Calculated properties

With LDA, we obtain for Fe₂RuNi (P2/m) (constrained to the Fe₂CoNi lattice) a density of states within about 0.2 eV of the Fermi level of 1.406 states/eV per atom, a mean Fermi velocity of 2.894 10⁵ m/s, a spin polarisation near the Fermi level of 1.72 % and a largest spin moment on one atom of 1.219 μB. Calculations on HfZrTi2Si4 (Pmmm) (at 12 GPa) with vdW-DF-C09 yield a density of states within about 0.2 eV of the Fermi level of 0.484 states/eV per atom. With optB86b-vdW, we obtain for Fe2PtPd (P4/mmm) a density of states within about 0.2 eV of the Fermi level of 0.640 states/eV per atom, a mean Fermi velocity of 4.134 10⁵ m/s, a spin polarisation near the Fermi level of -50.68 % and a largest spin moment on one atom of 2.851 μB. Calculations on CoPd (P6₃/mmc) with PBE yield a density of states within about 0.2 eV of the Fermi level of 1.003 states/eV per atom, a mean Fermi velocity of 3.351 10⁵ m/s, a spin polarisation near the Fermi level of -73.65 % and a largest spin moment on one atom of 1.958 μB. When Co0.5Pd0.5 (alloy, Fm-3m) is measured, the ordered moment is 1.97 μB (for Co, magnetic diffuse neutron scattering). Calculations on SrCuMnAs₂ (I4̄m2) with optB88-vdW yield a density of states within about 0.2 eV of the Fermi level of 0.377 states/eV per atom, a spin polarisation near the Fermi level of 28.10 % and a largest spin moment on one atom of 3.462 μB. With LAK, we obtain for Re₃Fe₃Pt₂ (Amm2) a density of states within about 0.2 eV of the Fermi level of 0.792 states/eV per atom, a spin polarisation near the Fermi level of -28.78 % and a largest spin moment on one atom of 2.851 μB. Calculations on WGeSi (I4mm) (-3% biaxial strain parallel to (001)) with TPSS yield a density of states within about 0.2 eV of the Fermi level of 0.188 states/eV per atom and a mean Fermi velocity of 5.212 10⁵ m/s. Calculations on Cu₆GaBi (P6̄m2) (-0.5% biaxial strain parallel to (0001)) with RPBE yield a density of states within about 0.2 eV of the Fermi level of 0.309 states/eV per atom. With AM05+SOC, we obtain for Laves phase CsBi2 (Fd-3m) (on the lattice of RbBi2) (remark: doubtful: the k-mesh, or the interpolation on it, may be too coarse) a density of states within about 0.2 eV of the Fermi level of 0.537 states/eV per atom. Calculations on Hf₂CoNi₂Si₄ (Imm2) (at 12 GPa) with revPBE yield a density of states within about 0.2 eV of the Fermi level of 0.451 states/eV per atom. With revTPSS, we obtain for PtPd₂NiSi₄ (Pm) a density of states within about 0.2 eV of the Fermi level of 0.261 states/eV per atom. With PBE, we obtain for Mn3IrN (Pm-3m) (+1% biaxial strain in the (001) plane) (remark: doubtful) a density of states within about 0.2 eV of the Fermi level of 1.310 states/eV per atom, an energy relative to the unstrained cell of 4.680 meV/atom and a mean in-plane stress, positive in tension of 6.118 GPa. Calculations on SiSn (I4̄m2) with r2SCAN yield a density of states within about 0.2 eV of the Fermi level of 0.378 states/eV per atom and a mean Fermi velocity of 13.00 10⁵ m/s. Calculations on Heusler Ni₂MnSb (Fm3̄m) with PBE yield a density of states within about 0.2 eV of the Fermi level of 0.544 states/eV per atom, a mean Fermi velocity of 4.594 10⁵ m/s, a spin polarisation near the Fermi level of -9.12 % and a largest spin moment on one atom of 3.480 μB. With PW91, we obtain for In₂GaAlSe₆ (R3) (remark: doubtful) a density of states within about 0.2 eV of the Fermi level of 0.021 states/eV per atom. With LDA, we obtain for InGaNAs (Pmm2) (-1% biaxial strain parallel to (100)) a density of states within about 0.2 eV of the Fermi level of 0.215 states/eV per atom and a mean Fermi velocity of 4.485 10⁵ m/s.